At the MPB, on r2SCAN+rVV10 with the gap of HSE06 level, Ga5Al10Sb8As7 [C2, monoclinic] (remark: the shortest wavelength that was tried) shows a short-wavelength limit of anomalous group-velocity dispersion in a waveguide of 799 nm.
According to Eliashberg theory (on r2SCAN's linear response, with PBEsol's spin-orbit correction), TiPd5Hg2 [P4/mmm, tetragonal] (spin-orbit: if heavy) has a T_c from the isotropic Eliashberg equations using r2SCAN with any SOC correction applied of 0.0 K, a superconducting transition temperature from anisotropic Eliashberg theory in r2SCAN, including any correction for spin-orbit coupling of 0.0 K, an electron-phonon mass enhancement parameter λ at the r2SCAN level, after any spin-orbit coupling correction of 0.16, a logarithmic moment ω_log of the Eliashberg spectral function at the r2SCAN level, after any spin-orbit correction of 11.2 meV, a γ (r2SCAN, with SOC correction if any) of 4.97 mJ/(mol K²) and a λ⟨ω²⟩ of 32 meV².
According to r2SCAN+rVV10, a (010)-oriented SbOF surface [P2_1/c, monoclinic] has a γ_surf of 0.34 J/m².
According to r²SCAN, a (150)-oriented CrB-type TaB surface has a γ_surf of 3.68 J/m².
At the PBEsol level, MnCoB2 [Pmn2_1, orthorhombic] shows a total magnetic moment per atom of 0.47 μ_B/atom. Measurements on Co0.5Mn0.5B (alloy, Pnma) find a saturation moment per atom of 0.4245 μB (VSM).
At the r2SCAN+rVV10 level, Ge3P7Se3 [P2_1, monoclinic] shows a density ρ of 3.90 g cm⁻³, an energy above the convex hull of competing phases of 35 meV per atom and an E_coh of 3.55 eV/atom.
According to r²SCAN, the (001) surface of Lu5CN4 [P4/nmm] has a γ_surf of 1.28 J/m².
According to r²SCAN, CaFeN [P4_2/mmc, tetragonal] has a maximum local moment m_max of 2.27 Bohr magnetons, a magnetic polarization J of 0.00 T, a Fermi-level spin polarization magnitude of 0.00 % and an energetic preference for ferromagnetism over the lowest-lying alternative ordering of -408 meV per magnetic atom.
According to r²SCAN, NpB12 [Fm-3m, cubic] has an atomic volume of 8.1 Å3/atom.
According to r2SCAN+U, Mg4NiO5 [C2/m, monoclinic] has a theoretical band gap of 4.01 eV.
According to HSE06, Ag2Ti4O9 [P-3c1, trigonal] has a theoretical band gap of 3.41 eV.
According to r²SCAN, MnCrSe2 [C2/m, monoclinic] has an atomic volume of 19.8 Å3/atom.
According to r²SCAN, the (211) surface of Th3N4 [I-43d] (remark: may be polar) has a γ_surf of 1.40 J/m².
According to r2SCAN+rVV10, RbHg3Cd3GeAs3S12 [R3, rhombohedral] has a heat of formation of -0.46 eV/atom.
According to r2SCAN+rVV10, Sr7LaSi16 [P6/mmm, hexagonal] has a heat of formation of -0.42 eV/atom.
At the Boltzmann equation in r2SCAN level, Ca2CdBi2 [Pm, monoclinic] (temperature: 300) shows an average phonon linewidth-to-frequency ratio at room temperature from the Boltzmann transport equation with r2SCAN of 3.85 % and a ratio of coherence conductivity κ_c to total lattice thermal conductivity κ_L at room temperature (BTE with the r2SCAN functional) of 36.78 %.
According to r²SCAN, Ta3NbN4 [P-6m2, hexagonal] has an incompressibility of 354 GPa.
According to the Wannier-Mott model (on r2SCAN's masses and permittivity), TlYO3 [Ibca] has an exciton binding energy in the hydrogenic Wannier model of 0.129 eV and a Wannier exciton Bohr radius a_X of 11.1 Å.
According to r2SCAN+U, SrThV2O6 [P2_1/m, monoclinic] has an incompressibility of 174 GPa.
According to r2SCAN+rVV10, a (10-10)-oriented NdYIn2O6 surface [P31m, trigonal] has a γ_surf of 1.33 J/m².
According to HSE06, Li2Si2O5 [Aem2] has a theoretical direct band gap of 7.38 eV.
At the HSE06, on the structure from r2SCAN+rVV10, of the electrons alone, at long wavelengths level, CaSnTe2 [C2/c] shows a birefringence Δn calculated with HSE06 of 0.124 and an index of refraction calculated with HSE06 of 3.537.
According to HSE06, Sc2TiO5 [Cmcm] has a theoretical direct band gap of 5.01 eV.
According to r²SCAN, a (01-18)-oriented HfTi2Nb4Mo surface [R3m, rhombohedral] has a γ_surf of 2.15 J/m².